| Compound | Space group | Case | Method | Remark | Result | experimental value |
|---|---|---|---|---|---|---|
| ScTaV$_2$Re$_2$ | Imm2 | at 8 GPa | rSCAN | - | N(E) within ~0.2 eV of E$_F$ 0.388 states/eV per atom | - |
| Pt$_2$Ge | P6$_3$/mmc | - | DFT-PBEsol | - | N(E) within ~0.2 eV of E$_F$ 0.526 states/eV per atom | - |
| SiC | Pm | - | DFT-PBE | - | N(E) within ~0.2 eV of E$_F$ 0.201 states/eV per atom | - |
| CuAl$_7$ | C2/m | -3.6% biaxial strain in the (001) plane, other dimensions held | DFT-r2SCAN | - | N(E) within ~0.2 eV of E$_F$ 0.333 states/eV per atom; ⟨σ$_∥$⟩ (tension positive) -10.24 GPa | - |
| gray antimony (Sb) | - | +6.75% shear strain between [0001] and [1-100] | DFT-PBEsol | doubtful: the k-mesh, or the interpolation on it, may be too coarse | N(E) within ~0.2 eV of E$_F$ 0.141 states/eV per atom | - |
| La$_2$AgInSb$_4$ | P$\bar{4}$m2 | at 1.5 GPa | DFT-PBEsol | - | N(E) within ~0.2 eV of E$_F$ 0.454 states/eV per atom | - |
| SnSi$_7$ | R3 | on the lattice of GeSi7 | DFT-r2SCAN | - | N(E) within ~0.2 eV of E$_F$ 0.066 states/eV per atom | - |
| FeO | Fm-3m | -0.5% biaxial strain in the (001) plane | DFT-PBE | - | N(E) within ~0.2 eV of E$_F$ 0.634 states/eV per atom; mean Fermi velocity ⟨v$_F$⟩ 3.202 10⁵ m/s; spin polarisation in the vicinity of the Fermi level -94.29 %; highest spin moment of any atom 3.577 μ_B | FeO (Fm-3m): ordered moment 4.03 μB (for Fe, for the composition Fe₀.₉₉O, at 8 K, by neutron diffraction, on a powder) |